First-principles data

Q: What does PBE give for In5GaAl2P6As2 in Cm, No. 8?
A: The hole mass (harmonic mean over directions) is 0.138 m_e and the energy of mixing from Ga3AlP3As and In3AlP3As in the R3m structure is 9.182 meV/atom.

Task: estimate the HSE06 result for the β-Si3N4(0001) surface in P63/m, No. 176 (5.9-Å-thick slab).
Answer: electron affinity 3.5 eV
In the lab, Si3N4 (amorphous) shows an electron affinity of 2 eV.

Q: What does optB88-vdW give for the beta-NaFeO2-type LiGaS2(010) surface (11.8-Å-thick slab)?
A: The ionization energy is 6.6 eV.

Task: estimate the PBE result for Cd substituting for In in InGa2AlO6 in R3 (1 in 4) (remark: doubtful: it includes the strain energy of another functional's geometry).
Answer: substitution energy 2.7 eV

Task: estimate the PBEsol result for the V_N⁰ defect (site 2 of 3) in YSc5N6 in P-3m1, No. 164 (36-atom supercell).
Answer: mean outward shift of the defect site's first shell of neighbours 0.113 Å and largest shift of a host atom 0.114 Å

Task: estimate the PET-OMat-S (machine-learned potential) result for HfTa2C3 in Immm, No. 71.
Answer: transverse speed of sound in a polycrystal 3.716 km/s and elastic Debye temperature 541.3 K

Q: What does CHGNet 0.3.0 (machine-learned potential) give for the ZrTiN2(11-20) surface in R-3m, No. 166 (6.2-Å-thick slab)?
A: The surface energy is 1.3 J/m2.

Q: What does PBEsol give for the Be2BiI(11-20) surface in P3m1, No. 156 (8.2-Å-thick slab) (remark: doubtful: the cells may differ in a second way, such as a distortion that only some of them made, so their differences needn't come from the stated change)?
A: The surface energy is 0.1 J/m2.

Q: What does PBE give for the TlGaSe2(100) surface in I4/mcm, No. 140 (11.7-Å-thick slab)?
A: The theoretical smallest direct gap is 0.576 eV.

Task: estimate the MACE-MPA-0 (machine-learned potential) result for ZnSiN2 in P3m1, No. 156 (remark: without LO-TO splitting).
Answer: highest zone-center phonon frequency 963 cm-1

Task: estimate the PBE result for the Hf_Ta defect in Ta2NbC2 in R-3m, No. 166 (site fraction 1/14).
Answer: density of states within about 0.4 eV of the Fermi level 0.318 states/eV per atom

Task: estimate the PBEsol result for the TiNbCu2(100) surface in P2/m, No. 10 (14.4-Å-thick slab).
Answer: density of states within about 0.2 eV of the Fermi level 0.978 states/eV per atom

Task: estimate the PBEsol result for Sn substituting for Al in GaAlO3 in R3c (1 in 8).
Answer: lattice constant a 4.962 Å, lattice constant c 13.37 Å, mean distance from the doped site to its 6 nearest neighbours 2.103 Å and change in volume per atom 4.255 %

Task: estimate the PBE result for Li2ScTaS4 in P2/m, No. 10.
Answer: lattice constant a 6.133 Å, lattice constant b 3.495 Å, lattice constant c 6.308 Å, density 4.520 g/cm³, mean distance to the nearest neighbour 2.543 Å and mean distance from Ta to its 6 nearest neighbours 2.522 Å

Q: What does SevenNet-0 (machine-learned potential) give for CsCl-type SrCd?
A: The volume is 34 Å³/atom.
Experimentally, SrCd (Pm-3m) has a volume of 32.07 Å³/atom (diffraction).

Task: estimate the rev-vdW-DF2 result for alpha-GeSe in Pnma.
Answer: volume 24 Å³/atom
Experimentally, it has a volume of 22.91 Å³/atom (diffraction).

Q: What does PBEsol give for the (010) surface of Sc3InAlN5 in Imm2 (9.0 Å film)?
A: The ionization energy is 4.0 eV.

Task: estimate the B3LYP result for NaAg2CuI4 in P-42m.
Answer: theoretical band gap 3.1 eV

Task: estimate the PBE result for MoNiSi in F-43m.
Answer: lattice constant a 5.604 Å, density 6.896 g/cm³, mean distance to the nearest neighbour 2.427 Å and shortest distance between two atoms 2.427 Å

Q: What does PBEsol give for the ZrN(10-10) surface in P63/mmc, No. 194 (11.0-Å-thick slab)?
A: The surface energy is 1.7 J/m2.

Task: estimate the HSE06@PBE result for a two-dimensional crystal of 2H-WTe2 (4-layer slab).
Answer: theoretical smallest direct gap 1.374 eV

Q: What does r²SCAN give for the hexagonal NbSi2(0001) surface (11.0-Å-thick slab) (remark: doubtful: it includes the strain energy of another functional's geometry)?
A: The surface energy is 2.4 J/m2.

Task: estimate the PBEsol result for vanadium replacing Ti in Li5TiNAs2 in P4/mmm, No. 123 (site fraction 1/4).
Answer: density of states within about 0.4 eV of the Fermi level 0.193 states/eV per atom, spin polarisation near the Fermi level 11.53 % and net spin moment of the cell 0.967 μB

Q: What does WC give for the (11-20) surface of InAlPSb in P3m1 (4.3 Å film)?
A: The ionization energy is 5.4 eV.

Task: estimate the SevenNet-l3i5+D3(BJ) (machine-learned potential) result for a sheet of Hf3ZrS8 in C2/m (2 layers).
Answer: cleavage energy 0.4 J/m2

Task: estimate the PBE+D3(BJ) result for the α-CuInSe2(110) surface (6.2-Å-thick slab).
Answer: theoretical smallest direct gap 1.095 eV
In the lab, CuInSe2 (chalcopyrite, I-42d) shows a band gap of 1.05 eV (p-type).

Q: What does r²SCAN give for the N_C defect (next to 6 Nb) in TiNbAlC in P-3m1, No. 164 (x_N = 12.5%)?
A: The density of states within about 0.4 eV of the Fermi level is 0.329 states/eV per atom.

Q: What does PBE give for the V_Ta⁰ defect (6-fold site) in HfTa2NbC3 in R3m, No. 160 (28-atom supercell)?
A: The density of states within about 0.4 eV of the Fermi level is 0.360 states/eV per atom.

Q: What does LDA give for Bi4AsTe3SeBr in Cm, No. 8 (remark: doubtful: it includes the strain energy of another functional's geometry)?
A: The energy of mixing from Bi4AsTe4Br and Bi4AsSe4Br in the C2/m structure is 6.843 meV/atom.

Task: estimate the LDA result for the (010) surface of AlNbO4 in Cmmm (6.5 Å film).
Answer: electron affinity 4.5 eV

Q: What does PBE give for S substituting for N (site 1 of 2) in Hf5C2N3 in C2/m (1 in 9)?
A: The substitution energy is 2.3 eV.

Task: estimate the PET-OMat-S+D3(BJ) (machine-learned potential) result for Cs2AgInBr3Cl3 in Fmm2, No. 42.
Answer: formation energy -1.5 eV/atom